First-principles data

Formula	Symmetry	System	experiment	Functional	Volume [Å³/atom]
MgFePdPt	Pmmm	1 + 1 superlattice	-	PBEsol	14.4
AgO	C2/m	-	AgO (C2/c): volume = 13.31 Å³/atom (diffraction)	vdW-DF-C09	12.7
monoclinic BaCaO6PbZr	C2/m	2/2 SL	-	HSE06	14.3
rhombohedral C3Nb2Ta2	R-3m	2/2 SL	-	PET-OMat-S (machine-learned potential)	12.5
orthorhombic As2Ga3In3Sb4	C222	2/2 SL	-	r2SCAN	24.0
chalcopyrite magnesium silicon phosphide	I-42d	-	volume = 20.65 Å³/atom (diffraction)	HSE06	20.7
tetragonal LaN2W	P4/mmm	-	-	r2SCAN	14.4
tetragonal CaGe2N2Sr	P4mm	1/1 SL	-	HSE06	17.2
monoclinic Ba2MgS2Se2Sr	P2/m	2/2 SL	-	PBEsol	28.4
chalcopyrite copper aluminum telluride	-	-	-	r2SCAN	27.4
rhombohedral TaSe2 (tantalum diselenide)	R-3m	-	TaSe2 (P63/mmc): volume = 21.75 Å³/atom (diffraction)	r2SCAN+D3(BJ)	22.3
monoclinic Co4Ir2MoNb	Pm	1/1 SL	-	PBEsol	12.5
NiAs-type ScTe	P63/mmc	-	-	WC	24.6
trigonal AsBiPb2Rb2	P3m1	-	-	TM	37.9
tetragonal BiO2Y2	I4/mmm	-	-	r2SCAN	20.2
monoclinic AgCdCuS2Se2Sn	C2	1/1 SL	-	PBEsol	23.8